compound  symmetry  system  functional  remark  result  measured
Cr3Si-type Mo3Al  -  (1 0 0) slab  the study of adsorption in BEEF-vdW (on RPBE's structures)  -  spread of the adsorption energy of CO over BEEF-vdW's ensemble 0.15 eV  -
BaLa5Te8  I-4  -  PBEsol  -  mean surface energy of the equilibrium shape 0.57 J/m²; share of the equilibrium shape on its main form of face 22 %; flatness of the equilibrium shape 1; elongation of the equilibrium shape 1.01; sphericity of the equilibrium shape 0.97; formation energy of a 5 nm particle -1.506 eV per atom  -
LaRh3  P63/mmc  -  r2SCAN  -  volume 18 Å³ per atom  LaRh3 (R-3m): volume = 18.06 Å³/atom (diffraction)
Bi2P4O13  C2/c  -  HSE06  -  net magnetic moment 0.0 μB per atom  -
TlY4In3(AsO4)8  I-42m  -  B3LYP  -  formation energy -1.9 eV per atom  -
HfCuSi  I4/mmm  -  r2SCAN  -  net magnetic moment 0.0 μB per atom  -
Sc2SbS  Pnma  -  r2SCAN+rVV10  -  bulk modulus 85 GPa  -
NbV5C3  C2/m  (1 0 -1) slab  r2SCAN+rVV10  -  work function 3.4 eV  -
Mg4Hg11NiS16  Fmm2  (001) surface  r2SCAN+rVV10  -  surface energy 0.5 J/m²  -
FeGa  R-3m  Cu interstitial  r2SCAN  -  binding energy of one added Cu atom -1.24 eV; volume that one added Cu atom takes up 14.1 Å³; change of the cell's net moment with one Cu atom added -0.25 μB  -
Zr3N2  Immm  -  r2SCAN  -  volume 15 Å³ per atom  -
HgAlI4  P-1  (0 0 1) slab  r2SCAN+rVV10  -  ionization potential 6.5 eV  -
Ac6PuO12  R-3  -  r2SCAN  the magnetic order is undecided  largest atomic moment 2.12 μB; magnetisation 0.07 T; lead of parallel spins over the best other order 0.0 meV per magnetic atom  -
scheelite-type LuVO4  -  (0 0 1) slab  band alignment (HSE06, as a correction to r2SCAN+rVV10)  -  limiting barrier from rutile TiO2 by HSE06 0.15 eV; barrier for holes from rutile TiO2 by HSE06 0.15 eV; barrier for electrons from rutile TiO2 by HSE06 at the most stable face 0.64 eV  -
Sc6AsS4  Cmcm  neutral S vacancy  r2SCAN  -  change of the net moment by a vacancy 0.00 μB  -
Ba2MgAs2  Ibam  (0 1 0) slab  r2SCAN  -  surface energy 0.4 J/m²  -